DFT results

| Compound | Space group | Case | observed | Theory | Remark | Result |
|---|---|---|---|---|---|---|
| KHBr2 | I4/mcm | +1.5% shear strain between [001] and [100] | - | evGW0@r²SCAN | - | computed E<sub>g</sub>^dir 7.289 eV |
| Fe<sub>3</sub>AlInSi<sub>3</sub> | P-1 | (001) plane strained biaxially by -2% | - | GW (G0W0@HSE06) | doubtful | computed E<sub>g</sub>^dir 1.196 eV |
| COSe | R3m | +1.5% biaxial strain in the (10-10) plane | - | HSE06+D3 | - | computed E<sub>g</sub>^dir 5.523 eV; strain energy 0.152 meV atom⁻¹; half-trace of the in-plane stress tensor (compression negative) 0.175 GPa |
| SrBiO3 | P21/c | - | - | HSE06 | - | computed E<sub>g</sub>^dir 2.228 eV |
| scrutinyite-type SnO<sub>2</sub> | - | (100) plane strained biaxially by -1.5% | SnO2 (Pbcn): band gap 3.74 eV (film, optical transmission) | DSH | - | computed E<sub>g</sub>^dir 4.149 eV; median photon energy hν for optical transitions 12.16 eV |
| La<sub>2</sub>Y<sub>2</sub>O<sub>4</sub>I<sub>3</sub>Br | I4mm | - | - | r²SCAN+D3(BJ) | - | computed E<sub>g</sub>^dir 3.933 eV |
| beta-Y<sub>2</sub>NCl<sub>3</sub> | - | -1.2% [010] uniaxial strain | - | PBEsol | - | computed E<sub>g</sub>^dir 2.580 eV |
| CCl<sub>2</sub>F<sub>3</sub>I | Cmce | +2.4% [001] uniaxial strain | - | rVV10 | - | computed E<sub>g</sub>^dir 1.736 eV |
| monoclinic tetrathiafulvalene (C<sub>6</sub>H<sub>4</sub>S<sub>4</sub>) | - | at a pressure of 1.5 GPa | - | CAM-B3LYP | - | computed E<sub>g</sub>^dir 4.955 eV |
| Cs<sub>2</sub>AlGaC<sub>4</sub>O<sub>12</sub> | P-1 | -2% [100] uniaxial strain | - | RS-DDH | - | computed E<sub>g</sub>^dir 7.986 eV; median photon energy hν for optical transitions 16.94 eV |
| Y<sub>2</sub>Ga<sub>4</sub>ScAlN<sub>8</sub> | Amm2 | -3% [001] uniaxial strain, lateral dimensions fixed | - | PBEsol | - | computed E<sub>g</sub>^dir 1.869 eV |
| BiAs<sub>7</sub>Se<sub>12</sub> | Pm | - | - | LC-ωPBE | - | computed E<sub>g</sub>^dir 4.796 eV |
| Ca<sub>2</sub>BiNbO<sub>6</sub> | C2/m | -3% [010] uniaxial strain, lateral dimensions fixed | - | HSE06 | - | computed E<sub>g</sub>^dir 3.108 eV; direction-averaged hole mass m<sub>h</sub> (harmonic mean) 0.510 m_0; strain energy 9.759 meV atom⁻¹; σ (uniaxial, tension positive) -7.188 GPa |
| Nb<sub>2</sub>SbO<sub>7</sub>F | Cmmm | (001) plane strained biaxially by +1.5% | - | TASK | - | computed E<sub>g</sub>^dir 3.064 eV |
| Cd<sub>2</sub>Mg<sub>4</sub>S<sub>5</sub>Se | P3m1 | [11-20]–[0001] shear strain: +3% | - | HSE06 | - | computed E<sub>g</sub>^dir 2.280 eV; direction-averaged hole mass m<sub>h</sub> (harmonic mean) 0.499 m_0; strain energy 1.166 meV atom⁻¹; τ 0.514 GPa |
| GaScN<sub>2</sub> | P-3m1 | constrained to the GaAlN<sub>2</sub> lattice | - | SCAN+rVV10 | - | computed E<sub>g</sub>^dir 2.712 eV |
| Ga<sub>5</sub>AlP<sub>2</sub>As<sub>4</sub> | Pmm2 | - | - | PBEsol | - | computed E<sub>g</sub>^dir 1.044 eV |
| C2H8IN | C2/m | - | - | HSE06+D3(BJ) | - | computed E<sub>g</sub>^dir 5.696 eV; direction-averaged hole mass m<sub>h</sub> (harmonic mean) 1.639 m_0 |
| chalcopyrite AgGaSe<sub>2</sub> | - | [110]–[001] shear strain: +1.5% | unstrained AgGaSe2 (I-42d): band gap 1.8 eV | PBEsol | - | computed E<sub>g</sub>^dir 0.231 eV |
| Mg4ZnSSe4 | P1 | -1% uniaxial strain along [001] | - | r²SCAN | - | computed E<sub>g</sub>^dir 3.123 eV |
| TlH<sub>2</sub>N | P2<sub>1</sub>/m | (001) plane strained biaxially by +0.5% | - | HSE06 | - | computed E<sub>g</sub>^dir 1.894 eV |
| Sr<sub>2</sub>Ni<sub>3</sub>O<sub>8</sub> | C2/m | - | - | BEEF-vdW | - | computed E<sub>g</sub>^dir 0.722 eV |
| AuCl<sub>3</sub> | P2<sub>1</sub>/c | at a pressure of 0.5 GPa | - | HSE06+D3 | - | computed E<sub>g</sub>^dir 2.640 eV |
| AgAl<sub>3</sub>Bi<sub>2</sub>Se<sub>2</sub> | P-4m2 | at a pressure of 1 GPa | - | sX-LDA | doubtful: the gap is so narrow that the bands may be crossed or inverted | computed E<sub>g</sub>^dir 0.081 eV |
| MgCdHg<sub>2</sub>Se<sub>4</sub> | I-42m | (110) plane strained biaxially by +1% | - | PBEsol | doubtful: the gap is so narrow that the bands may be crossed or inverted | computed E<sub>g</sub>^dir 0.109 eV |
| wolframite InNbO<sub>4</sub> | - | +1.5% [010] uniaxial strain, lateral dimensions fixed | - | PBEsol | - | computed E<sub>g</sub>^dir 3.328 eV |
| C6H16ClIN2Zn | C2/c | at 1 GPa | - | HSE06+D3(BJ) | - | computed E<sub>g</sub>^dir 6.030 eV |
| HgCd4S2Te3 | R3m | - | - | HSE06 | - | computed E<sub>g</sub>^dir 0.492 eV |
| In<sub>2</sub>B<sub>2</sub>PAs<sub>3</sub> | Cm | (010) plane strained biaxially by +1.5% | - | HSE03 | - | computed E<sub>g</sub>^dir 0.261 eV |
| Pb<sub>3</sub>CdSnTe<sub>5</sub> | R3m | (0001) plane strained biaxially by -0.8% | - | HSE06 | - | computed E<sub>g</sub>^dir 0.985 eV |
| B<sub>4</sub>N<sub>3</sub>P | Amm2 | - | - | rSCAN | - | computed E<sub>g</sub>^dir 0.800 eV |
| Cs<sub>2</sub>PdTeO<sub>6</sub> | P-3m1 | - | - | revTPSS | - | computed E<sub>g</sub>^dir 2.545 eV |